Calculated properties

HSE06 gives orthorhombic Ga$_2$Al$_2$Ti$_2$Lu [Imm2, no. 44] a computed energy band gap of 0.00 eV.
HSE06 predicts that rhombohedral ordered CrTe$_{1.25}$Se$_{0.75}$ [R3, no. 146] has a computed energy band gap of 0.00 eV.
HSE06 predicts that AgAu2TeSe3Br [Cm] (remark: doubtful: it relaxed to a cell whose proportions differ from the given one's by over 8%) has a computed energy band gap of 1.73 eV.
LDA predicts that Y3Sc2In2N7 [I4/mmm] has a computed energy band gap of 0.21 eV.
AM05 gives pyrite-type palladium diselenide a computed energy band gap of 0.00 eV. As measured, PdSe2 (layered pentagonal, Pbca) has a band gap of 0.49 eV (300 K, photoconductor spectral response).
HSE06 gives Ca5VO6 [C2/m] (-1% uniaxial strain along [010]) (remark: not the ground state) a computed energy band gap of 2.74 eV.
vdW-DF3-opt2 predicts that monoclinic bismuth tetroxide [C2/c, no. 15] (uniaxial ε_[100] = -2.4%, ε$_⊥$ = 0) has a computed energy band gap of 1.09 eV. Measurements on unstrained BiO2 (monoclinic, C2/c) find an optical gap of 2.0 eV (powder, UV-Vis diffuse reflectance).
HSEsol predicts that cubic Cu$_2$Ti [Fd$\bar{3}$m, no. 227] has a computed energy band gap of 0.00 eV.
HSE06 predicts that tetragonal Sr$_2$LiNS [P4/mmm, no. 123] has a computed energy band gap of 1.20 eV.
SOGGA11 gives MgLa2SiO6 [R-3] a computed energy band gap of 3.95 eV.
r2SCAN+D3(BJ) predicts that monoclinic Ga$_2$In$_2$TeSe$_2$S [Cm, no. 8] has a computed energy band gap of 1.00 eV.
PBEsol0 predicts that AlAsSiS [P3m1] has a computed energy band gap of 2.33 eV.